DFT results

With GGA-PBEsol, we obtain for magnesite (MgCO3) (space group R-3c) (at 15 GPa) a volume of 8.3 Å³/atom. Experimentally, MgCO3 (R-3c) at ambient pressure has a volume of 9.29 Å³/atom (diffraction).

With TASK, we obtain for Ca2PAt (space group R-3m) a calculated band gap of 2.78 eV.

With GGA-PBEsol, we obtain for Zr2TiNi (space group P4mm, #99) an elastic Debye temperature of 319.7 K.

With GGA-PBEsol, we obtain for Co3Si2 (space group R-3m) a lowest optical phonon at the zone centre (negative if imaginary) of 79.36 cm⁻¹.

With vdW-DF3-opt2, we obtain for Ta2ZrVN4 (space group P4mm) (remark: not the ground state; doubtful) a density of states within about 0.2 eV of the Fermi level of 0.541 states/eV per atom.

Calculations on 3R-niobium diselenide ((0001) in-plane biaxial strain of +0.5%) with r2SCAN+D3(BJ) yield a lowest optical phonon at the zone centre (negative if imaginary) of 133.3 cm⁻¹.

With r²SCAN, we obtain for ScNb2Mn3 (space group P4/mmm) (at 4 GPa) (remark: doubtful: the cells may be in different spin or electronic states, so their differences needn't come from the stated change) a density of states within about 0.2 eV of the Fermi level of 0.960 states/eV per atom, a spin polarisation near the Fermi level of -35.62 % and a largest spin moment on one atom of 3.206 μB.

With GGA-PBEsol, we obtain for L12 Ni3Co (space group Pm-3m, #221) ((001) in-plane biaxial strain of +1.6%) (remark: without LO-TO splitting) a top optical phonon of 287 cm-1.